Compound; Symmetry; System; Method; Remark; Computed band gap [eV]; lab value
Ca2SSe; R-3m; -1.5% uniaxial strain along [0001]; MS-PBEl; -; 2.7; -
CdI2-type SiS2; P-3m1; -; r²SCAN+rVV10; -; 1.7; -
Al1 Ge1 Te3; C2/m; -; HSE06; -; 1.7; -
chalcopyrite CuAlSe2; I-42d; -; r²SCAN+D3(BJ); -; 1.5; band gap 2.67 eV (295 K)
Li2TeS; Cm; -; PBEsol+D3(BJ); -; 0.5; -
ordered Cd0.5Zn0.5S; R3m; sheared by +4.5% between the [0001] and [11-20] axes; HISS; -; 2.9; -
L12 Pd3Ag; -; (001) plane strained biaxially by -2.25%, remaining dimensions unchanged; MN12-SX; -; 0.0; -
As3 In4 N1; P3m1; at a pressure of 3 GPa; HSE06; -; 0.0; -
B2AsSb; P-4m2; -0.75% uniaxial strain along [001]; HSE06; -; 1.4; -
Pb1 Se1 Sn1 Te1; P63mc; -; r²SCAN+rVV10; -; 0.6; -
Ge1 Ni1 O3; R3c; -; HLE16; not the ground state; 1.5; -
As1 Au1 Ge1; R3m; -; PBE0; -; 1.7; -
Mg-Hf-Zn-Ga compound MgHfZnGa; Pmmm; (010) plane strained biaxially by +1.5%; AM05; -; 0.0; -
Ni-Rh-Al compound NiRhAl2; P4/mmm; -; SCAN; -; 0.0; -
Nb-Ru-Mo compound Nb3Ru2Mo4; P-3m1; -; HSE12; -; 0.0; -
At3 Lu1; Cmcm; -; MGGAC; -; 2.5; -